B3LYP gives wurtzite Si<sub>0.5</sub>Ge<sub>0.5</sub> (space group P6<sub>3</sub>mc, hexagonal) a calculated min. direct gap of 1.576 eV.

r²SCAN gives Sn<sub>2</sub>Ge<sub>2</sub>SSe<sub>3</sub> (space group Pm, monoclinic) (under 4 GPa pressure) a calculated min. direct gap of 0.869 eV.

As measured, unstrained AlAgTe2 (chalcopyrite, I-42d) has a band gap of 2.35 eV. rev-vdW-DF2 predicts that chalcopyrite AlAgTe<sub>2</sub> (+3% [100] uniaxial strain) has a calculated min. direct gap of 1.192 eV.

HSE06@PBE predicts that ordered Hf<sub>0.75</sub>Zr<sub>0.25</sub>Se<sub>2</sub> (space group C2/m, monoclinic) (remark: doubtful: the gap is so narrow that the bands may be crossed or inverted) has a calculated min. direct gap of 0.084 eV.

GGA-PBE predicts that AlGa<sub>2</sub>YN<sub>4</sub> (space group P3m1, trigonal) has a calculated min. direct gap of 2.172 eV.

Experimentally, AlN (F-43m) has a smallest direct gap of 5.93 eV (film, spectroscopic ellipsometry). GW (G0W0 from PBEsol) gives AlN (space group P-6m2, hexagonal) a calculated min. direct gap of 3.076 eV.

r²SCAN gives double perovskite LaNaCs<sub>2</sub>Cl<sub>6</sub> a calculated min. direct gap of 5.617 eV.

r²SCAN gives Pb<sub>2</sub>ZnO<sub>3</sub> (space group P4/nmm, tetragonal) a calculated min. direct gap of 1.559 eV.

rev-vdW-DF2 predicts that SnPbO<sub>2</sub> (space group Pma2, orthorhombic) (biaxially strained by +2% in the (001) plane) (remark: doubtful: the k-points may have missed a band edge, or a crossing of bands) has a calculated min. direct gap of 1.961 eV.

GGA-PBE predicts that ordered AlP<sub>0.5</sub>As<sub>0.5</sub> (space group P3m1, trigonal) ([0001]–[1-100] shear strain: +3.6%) has a calculated min. direct gap of 1.880 eV.

GGA-PBE predicts that ordered Mg<sub>0.75</sub>Zn<sub>0.25</sub>O (space group Pm-3m, cubic) (+1% [110] uniaxial strain, lateral dimensions fixed) has a calculated min. direct gap of 3.056 eV.

HSE06@PBE gives SnSrO<sub>2</sub> (space group P4mm, tetragonal) a calculated min. direct gap of 1.783 eV.

In experiments on BN (hexagonal layered, P63/mmc), the smallest direct gap is 6.36 eV (film, 300 K, photocurrent excitation spectroscopy). HSE03 predicts that w-BN has a calculated min. direct gap of 9.701 eV.

HSE06@PBE predicts that ordered Hf<sub>0.75</sub>Zr<sub>0.25</sub>O<sub>2</sub> (space group P-42m, tetragonal) (biaxially strained by -3.6% in the (001) plane) has a calculated min. direct gap of 6.496 eV.

HSE06@PBE predicts that CaH<sub>2</sub> (space group P4<sub>2</sub>/mnm, tetragonal) (under 16 GPa pressure) has a calculated min. direct gap of 2.590 eV.

PBE0 gives ordered Ge<sub>0.125</sub>Si<sub>0.875</sub> (space group P-4m2, tetragonal) a calculated min. direct gap of 1.983 eV.

GGA-PBEsol predicts that ordered Sn<sub>0.5</sub>Ge<sub>0.25</sub>Si<sub>0.25</sub> (space group P-4m2, tetragonal) (under 4.5 GPa pressure) has a calculated min. direct gap of 0.328 eV.

HSE06@PBE gives cubic Na<sub>3</sub>SbS<sub>4</sub> a calculated min. direct gap of 2.990 eV.

r²SCAN+rVV10 predicts that Al<sub>2</sub>GaScLu<sub>4</sub>O<sub>12</sub> (space group R3, rhombohedral) has a calculated min. direct gap of 4.380 eV.

In experiments on HfO2 (phase not stated) at ambient pressure, the smallest direct gap is 5.9 eV. HSE predicts that t-HfO<sub>2</sub> (under 2 GPa pressure) has a calculated min. direct gap of 6.268 eV.

WC gives Cd<sub>3</sub>SeTe<sub>2</sub> (space group I-4m2, tetragonal) (under 3 GPa pressure) a calculated min. direct gap of 0.630 eV.

Measurements on CsAuBr3 (I4/mmm) find an optical gap of 1.6 eV (distorted perovskite, optical reflectivity). r²SCAN predicts that tetragonal CsAuBr3 perovskite (space group I4/mmm) has a calculated min. direct gap of 0.706 eV.

GW (G0W0 from LDA) gives InScN2 (space group P3m1) (-2% uniaxial strain along [1-100]) a calculated min. direct gap of 2.252 eV.

As measured, GaAlO3 (alloy, R-3c) has a band gap of 6.45 eV (film, XPS energy-loss onset). DFT-LDA gives GaAlO3 (space group R-3c) a calculated min. direct gap of 2.786 eV.

HSE06@PBE gives ordered Ba<sub>0.5</sub>Ca<sub>0.5</sub>F<sub>2</sub> (space group P4/mmm, tetragonal) (biaxially strained by +3% in the (001) plane) a calculated min. direct gap of 8.476 eV.

GGA-PBE predicts that Cd2SeTe (space group R3m) has a calculated min. direct gap of 0.194 eV.

DFT-LDA predicts that NiY<sub>6</sub>I<sub>10</sub> (space group P-1, triclinic) (+0.75% [001] uniaxial strain) has a calculated min. direct gap of 0.431 eV.

In experiments on InSe (P63/mmc), the band gap is 1.34 eV (12 K, photoluminescence). HSE06@PBE gives β-InSe a calculated min. direct gap of 0.981 eV.

As measured, unstrained ZrBaO3 (cubic perovskite, Pm-3m) has a smallest direct gap of 4.89 eV (UV-visible transmittance). GW (G0W0 from PBEsol) predicts that cubic ZrBaO<sub>3</sub> (biaxially strained by -3% in the (001) plane) has a calculated min. direct gap of 4.896 eV.

HSEsol gives AlScAs<sub>2</sub> (space group P3m1, trigonal) (under 4 GPa pressure) a calculated min. direct gap of 2.403 eV.

LDA (VWN) gives a nanosheet of GeS a calculated min. direct gap of 1.800 eV.

As measured, InTe (tetragonal TlSe-type, I4/mcm) has a band gap of 0.4 eV (77 K, scanning tunnelling spectroscopy). HSE06@PBE predicts that InTe (space group R3m) has a calculated min. direct gap of 0.664 eV.